First-principles data

Within r2SCAN, tetragonal BaCu9Ge4 (I4/mcm, #140) is found to have a volume of 14.6 Å³ per atom. As measured, it has a volume of 14.91 Å³/atom (diffraction).

monoclinic In2MgSe2Te2 (C2, #5) was studied in HSE06+D3, where its calculated band gap equals 1.94 eV.

A neutral vacancy on the Cr sublattice (V_{Cr}) in tetragonal CrFeO6Te (P-42_1m, #113) (under chromium-rich conditions) was studied in r2SCAN+U, where its defect formation energy equals 9.26 eV.

the tetragonal BiIn3Te4 (001) surface (I4/mmm, #139) was studied in RPBE (remark: relaxed again to a volume 9% larger than its try's), where its adsorption energy of H by RPBE equals 0.59 eV, its adsorption energy of OH by RPBE equals 0.56 eV and its adsorption energy of H less that of OH by RPBE equals 0.03 eV.

the tetragonal GaInS4Zn (101) surface (I-4, #82) was studied in r2SCAN (remark: may be polar), where its surface energy equals 0.56 J/m².

the monoclinic O8VW2Y (010) surface (P2/c, #13) was studied in r2SCAN+U, where its adsorption energy of H2O on a metal or metalloid ion equals -1.35 eV, its adsorption energy of CO on a metal or metalloid ion equals -0.50 eV and its adsorption energy of CO on a metal or metalloid ion less that of H2O equals 0.85 eV.

The (112) surface of naldrettite (Pd2Sb) was studied in r2SCAN, where its surface energy equals 0.97 J/m².

Within r2SCAN, trigonal Be4CrMo (P-3m1, #164) is found to have a volume of 10.0 Å³ per atom.

Within r2SCAN, CaCd2 (Imma) is found to have a shear modulus of 17 GPa and a Young's modulus of 44 GPa.

Within r2SCAN, tetragonal AlBeTa4 (P4/mcc, #124) is found to have an elongation of the equilibrium shape of 1.03, a flatness of the equilibrium shape of 1, a share of the equilibrium shape on its main form of face of 36 %, a mean surface energy of the equilibrium shape of 2.88 J/m², a formation energy of a 5 nm particle of 0.107 eV per atom and a sphericity of the equilibrium shape of 0.98.

Within r2SCAN+rVV10, the (112) surface of NaBiW2O8 (I-4) is found to have a semilocal electron affinity of 4.02 eV and a semilocal ionisation energy of 7.43 eV.

Within HSE06, MgZn3S4 (P-43m) is found to have a calculated least direct gap of 3.58 eV. When Zn0.75Mg0.25S (alloy, P63mc) is measured, the band gap is 3.95 eV (film, 300 K, optical transmission).